First-principles data

PtSeTe (P2₁/m, monoclinic) by GGA-PBEsol -> lattice constant a 5.014 Å, lattice constant b 3.915 Å, lattice constant c 6.755 Å, β of the conventional cell 90.69 °
PtSnMoS6 (P312), sheet, 2 layers by r2SCAN+rVV10 -> calculated band gap 0.29 eV
cubic pyrochlore Ca₂Ta₂O₇, Pt_Ta center, 1 in every 8 substituted by GGA-PBEsol -> substitution energy 9.19 eV
CrMnFeGa (F4̄3m, cubic), neutral Va_Cr center, 32-atom cell, chemical potentials of the pure elements by GGA-PBEsol (remark: doubtful) -> formation energy 2.39 eV
AuCu₃ (110) surface (Pmmm, orthorhombic), 8.6 Å thick film by r2SCAN+rVV10+SOC -> work function 5.00 eV
Pb₂HgS₂I₂ (010) surface (C2/m, monoclinic), 4.4 Å thick film by HSE06 hybrid DFT -> calculated smallest direct gap 3.251 eV
Fe₃Al₂B₂ (Cmmm, orthorhombic) by SevenNet-0 (machine-learned potential) -> bulk modulus 239 GPa
NbWMo (I4mm) by r2SCAN meta-GGA -> volume 16.4 Å³/atom
eitelite Na₂MgC₂O₆ by GGA-PBEsol -> calculated widest gap near the Fermi level 4.415 eV, calculated gap between filled and empty levels 4.415 eV
Zr₃TiO₈ (Fmm2, orthorhombic), Y_Zr center (4-fold site), 1 in every 6 substituted by GGA-PBEsol (remark: doubtful: it relaxed to a cell whose proportions differ from the given one's by over 8%) -> substitution energy 2.14 eV
Co2FeAl (Fm-3m), Ga substituting for Al, 1 in 8 by r2SCAN meta-GGA -> substitution energy 0.56 eV
CaLaRh₂ (P4/mmm, tetragonal), neutral Va_Rh center, supercell of 32 atoms by r2SCAN meta-GGA -> density of states within about 0.4 eV of the Fermi level 0.428 states/eV per atom
SrCu₂As₂, (100) surface slab, film thickness ~11 Å, plane indexed on the ordered lattice, Ni replacing the outermost Cu atoms by GGA-PBEsol -> work function 4.00 eV
beta-Ca₃N₂ (101̄0) surface, 3.5 Å thick film by r2SCAN meta-GGA -> electron affinity 1.74 eV
rock-salt TiN (Fm-3m) by GGA-PBEsol -> bulk modulus 300 GPa; vs observed: bulk modulus 288 GPa (rock salt (B1))
TiAg₃ (Fm3̄m, cubic) by r2SCAN meta-GGA -> density of states within about 0.4 eV of the Fermi level 0.801 states/eV per atom
Li₂WF₆ (P3̄1m, trigonal) by GGA-PBEsol (remark: doubtful: the average over energy may be far from the value at the Fermi level itself, and can even change the other way) -> density of states within about 0.4 eV of the Fermi level 0.904 states/eV per atom
Ti₅Ru₃, (110) surface slab, approximately 9 Å thick, with Ni on the outermost Ru sites by GGA-PBEsol -> density of states within about 0.2 eV of the Fermi level 0.970 states/eV per atom
LaPd₂Ga (P6₃/mmc, hexagonal) by HSE06 hybrid DFT -> density of states within about 0.2 eV of the Fermi level 0.428 states/eV per atom
HfRh₆Al₅ (C2/m, monoclinic), neutral Va_Al center (site 2 of 3), 36-atom cell, chemical potentials of the pure elements by r2SCAN meta-GGA -> formation energy 2.28 eV
Zn₂Ga₄Se₅S₃ (Pm, monoclinic) by r2SCAN+D3(BJ) (remark: doubtful: it includes the strain energy of another functional's geometry) -> energy of mixing from ZnGa2Se4 and ZnGa2S4 in the R3m structure 3.562 meV/atom
La2Pt4Al3Si (P-4m2), Pd substituting for Pt (site 1 of 3), 1 in 16 by GGA-PBEsol -> substitution energy 0.38 eV
Sc₂HfIn₃ (P4/mmm, tetragonal), neutral Hf_In center (next to 4 Hf, 4 In and 4 Sc), 24-atom cell, chemical potentials of the pure elements by HSE06 hybrid DFT (remark: doubtful: it includes the strain energy of another functional's geometry) -> formation energy 0.82 eV
Pb₂TeO₅ (C2/m, monoclinic) by r2SCAN meta-GGA (remark: doubtful: two programs disagree under PBEsol) -> lattice constant a 14.17 Å
Cs₂TaF₂Br₄ (110) surface (C2/m, monoclinic), 6.1 Å thick film by r2SCAN+rVV10+SOC -> surface energy 0.13 J/m2
MoAl12 (Im-3), Nb substituting for Al, 1 in 48 by SevenNet-0 (machine-learned potential) -> substitution energy -1.22 eV
In₂Ga₂BAs₅ (Cm, monoclinic) by HSE06 hybrid DFT -> volume 22.8 Å³/atom
Ag2ZnI4 (Pmn21) by r2SCANh -> calculated widest gap near the Fermi level 3.232 eV, calculated gap between filled and empty levels 3.232 eV
Cs2TlCl5 (I4mm), (100) surface, 11.6 Å film by HSE06 hybrid DFT -> surface energy 0.08 J/m2
AuCu₇Sn₈ (P2/m, monoclinic) by GGA-PBEsol -> density of states within about 0.4 eV of the Fermi level 0.330 states/eV per atom
Au₂AgZn (101̄0) surface (R3̄m, rhombohedral), 8.4 Å thick film by HSE06 hybrid DFT (remark: doubtful: the cells may differ in a second way, such as a distortion that only some of them made, so their differences needn't come from the stated change) -> density of states within about 0.2 eV of the Fermi level 0.265 states/eV per atom
Ca₂CuO₃ (Immm, orthorhombic) by GGA-PBEsol -> volume 12.2 Å³/atom; vs observed: volume 12.56 Å³/atom (diffraction)